Task: estimate the SevenNet-0 (machine-learned potential) result for orthorhombic BGaN3Y (space group No. 63) (remark: doubtful: it includes the strain energy of another functional's geometry).
Answer: formation energy -0.57 eV per atom

Task: estimate the PET-OMAD-S (machine-learned potential) result for tetragonal AsNb (space group No. 109).
Answer: elastic constant C44 75.82 GPa, Poisson's ratio (Hill average) 0.291, longitudinal speed of sound in a polycrystal 5.612 km/s, transverse speed of sound in a polycrystal 3.045 km/s and elastic Debye temperature 391.9 K
In the lab, it shows a Debye temperature of 450 K (Weyl semimetal phase, single crystal, calorimetric, thermal relaxation calorimetry).

Task: estimate the SCAN result for tetragonal B2SiTi5 (space group No. 140) (same cell size and shape as V5B2Si).
Answer: computed band gap 0.00 eV

Task: estimate the PET-OMat-S (machine-learned potential) result for trigonal Al6Cu2Ru (space group No. 164).
Answer: shear modulus (Hill average) 35.83 GPa, Young's modulus (Hill average) 96.04 GPa, elastic constant C11 146.3 GPa, elastic constant C12 78.65 GPa, elastic constant C13 73.08 GPa and elastic constant C33 160.4 GPa

Task: estimate the vdW-DF result for MoW2N3 (space group P-62c) (+1% biaxial strain in the (11-20) plane) (remark: doubtful: the cell's symmetry or starting geometry may have kept it from a lower structure).
Answer: density of states within about 0.4 eV of the Fermi level 0.560 states/eV per atom

Task: estimate the GW (G₀W₀@PBE) result for trigonal H8In2Mg (space group No. 164).
Answer: computed band gap 5.12 eV

Task: estimate the PET-OMat-S (machine-learned potential) result for cubic GeNi (space group No. 221).
Answer: volume 13.1 Å³ per atom
Measurements on GeNi (Pnma) find a volume of 13.40 Å³/atom (diffraction).

Task: estimate the rev-vdW-DF2 result for tetragonal CdS2Sn (space group No. 99) (pressurized to 0.5 GPa).
Answer: lattice constant a 5.016 Å, lattice constant c 3.796 Å, density 5.133 g/cm³, mean distance to the nearest neighbour 2.643 Å, shortest distance from Sn to its first shell of neighbours 2.814 Å and longest distance from Sn to its first shell of neighbours 2.814 Å

Task: estimate the PBE result for rhombohedral GaInO4Zn (space group No. 160) (+1% (0001) biaxial strain).
Answer: volume 12.3 Å³ per atom

Task: estimate the PBEsol result for GaAl2As3 (space group Imm2).
Answer: lattice constant a 4.026 Å, lattice constant b 12.06 Å, lattice constant c 5.680 Å, density 4.195 g/cm³, mean distance to the nearest neighbour 2.461 Å and shortest distance from Ga to its first shell of neighbours 2.467 Å

Task: estimate the SCAN result for CuAu-ordered GaSb0.5As0.5 (+1.6% (110) biaxial strain).
Answer: volume 26.2 Å³ per atom

Q: What does LDA give for γ-CuTi-type AgTi (pressurized to 6 GPa) (remark: doubtful)?
A: The density of states within about 0.2 eV of the Fermi level is 0.518 states/eV per atom and the mean Fermi velocity is 3.409 10⁵ m/s.

Q: What does PBE+U give for monoclinic F6OSr2V (space group No. 9)?
A: The largest spin moment on one atom is 1.030 μB.

Q: What does PBEsol give for W3MoSi8 (space group C2/m) (+3% biaxial strain in the (001) plane)?
A: The lattice constant a is 12.76 Å, the lattice constant b is 3.297 Å, the lattice constant c is 8.382 Å, the density is 8.612 g/cm³, the mean distance to the nearest neighbour is 2.599 Å and the shortest distance from Mo to its first shell of neighbours is 2.618 Å.

Task: estimate the PET-OMat-S (machine-learned potential) result for trigonal Al2CNTi4 (space group No. 164) (pressurized to 5 GPa).
Answer: volume 13.2 Å³ per atom

Task: estimate the PBE+D3(BJ) result for hexagonal CdN2Si (space group No. 187) (same cell size and shape as ZnSiN2).
Answer: density of states within about 0.2 eV of the Fermi level 0.348 states/eV per atom and mean Fermi velocity 5.510 10⁵ m/s

Q: What does PBE give for monoclinic Ge4N8SiSn (space group No. 12) (+1.2% (010) biaxial strain)?
A: The volume is 10.7 Å³ per atom.

Q: What does PBEsol give for rhombohedral ordered Ge0.625Si0.375 (space group No. 160)?
A: The lattice constant a is 3.940 Å, the lattice constant c is 38.58 Å, the density is 4.298 g/cm³, the mean distance to the nearest neighbour is 2.399 Å, the shortest distance from Si to its first shell of neighbours is 2.393 Å and the longest distance from Si to its first shell of neighbours is 2.408 Å.

Task: estimate the MACE-MPA-0 (machine-learned potential) result for cubic Ca2O6PbZr (space group No. 225) (remark: without LO-TO splitting).
Answer: highest zone-center phonon frequency 795 cm⁻¹

Task: estimate the PBEsol result for SrZn2Ge2 (space group I4/mmm) (-1% uniaxial strain along [100]).
Answer: density of states within about 0.2 eV of the Fermi level 0.240 states/eV per atom, energy relative to the unstrained cell 0.545 meV/atom and uniaxial stress, positive in tension -0.911 GPa

Task: estimate the PBEsol result for orthorhombic In3Sb (space group No. 25).
Answer: volume 26.1 Å³ per atom

Task: estimate the HSE06 result for ZrSiO4 (space group Cmmm) (on the lattice of GeSiO4).
Answer: computed smallest direct gap 2.881 eV

Q: What does rev-vdW-DF2 give for FeNiCl4 (space group C2/m) (-1.6% uniaxial strain along [010])?
A: The largest spin moment on one atom is 3.538 μB, the energy relative to the unstrained cell is 1.357 meV/atom and the uniaxial stress, positive in tension is -1.157 GPa.

Q: What does PBEsol give for orthorhombic C3CrTa2 (space group No. 71)?
A: The density is 12.06 g/cm³, the mean distance to the nearest neighbour is 2.149 Å, the lattice constant a is 3.096 Å, the lattice constant b is 4.368 Å, the lattice constant c is 9.164 Å and the mean distance from the Cr site to its 6 nearest neighbours is 2.154 Å.

Q: What does r2SCAN give for tetragonal HfO6PbSr2 (space group No. 123) (remark: doubtful: it includes the strain energy of another functional's geometry)?
A: The formation energy is -2.78 eV per atom.

Q: What does PBEsol give for WTa2N3 (space group P-6m2)?
A: The density of states within about 0.2 eV of the Fermi level is 0.364 states/eV per atom.

Q: What does PBEsol give for rhombohedral CNbSiTa (space group No. 160)?
A: The density of states within about 0.2 eV of the Fermi level is 0.682 states/eV per atom.

Q: What does PBE give for rhombohedral HfMn2O6Ti (space group No. 146) (+1% (0001) biaxial strain)?
A: The largest spin moment on one atom is 3.787 μB.

Q: What does PET-OMat-S (machine-learned potential) give for trigonal Ag2AlCo (space group No. 156) (+1.5% [11-20] uniaxial strain)?
A: The energy relative to the unstrained cell is 0.972 meV/atom and the uniaxial stress, positive in tension is 1.295 GPa.

Q: What does PW91 give for anatase HfO2 (space group I41/amd) (-2% biaxial strain in the (001) plane)?
A: The computed smallest direct gap is 4.958 eV.
Experimentally, unstrained HfO2 (phase not stated) has a smallest direct gap of 5.9 eV.

Q: What does PBEsol give for orthorhombic CdPb3SeTe3 (space group No. 38) (+2.4% shear, axes [010] and [100])?
A: The hole mass (harmonic mean over directions) is 0.092 m_e, the energy relative to the unstrained cell is 0.754 meV/atom and the shear stress is 0.317 GPa.

Q: What does MACE-MPA-0 (machine-learned potential) give for orthorhombic CaCeCuO4 (space group No. 39) (-0.5% (001) biaxial strain)?
A: The energy relative to the unstrained cell is 0.331 meV/atom and the mean in-plane stress, positive in tension is -0.827 GPa.